Computed values

chalcopyrite MnGeP2 / DFT-HSE06 / spin moment of Mn: 4.21 μB
rock salt MnS / PBE+D3 (remark: D3 may have made this false) / spin moment of Mn: 3.99 μB; vs expt.: ordered moment 5 μB (α, for Mn, 4.2 K)
Mn3Ta2O8 [I41/a] / B3LYP / spin moment of Mn: 4.26 μB
Heusler Ru2MnGe / AM05 / spin moment of Mn: 2.93 μB; vs expt.: ordered moment 3.8 μB (for Mn, neutron diffraction)
ScMn2 Laves phase / r2SCAN+rVV10 / spin moment of Mn: 3.31 μB
BaMn2P2 [I4/mmm] / vdW-DF-cx / spin moment of Mn: 1.43 μB; vs expt.: ordered moment 4.2 μB (ThCr2Si2-type tetragonal, powder, for Mn, neutron diffraction)
MnIrSn [F-43m] / HSEsol / spin moment of Mn: 4.14 μB
full-Heusler Mn2VAl / DFT-HSE06 / spin moment of Mn: 3.92 μB / spin moment of V: 2.50 μB; vs expt.: ordered moment 1.5 μB (for Mn, give or take 0.3, by neutron diffraction), ordered moment 0.9 μB (for V, by neutron diffraction)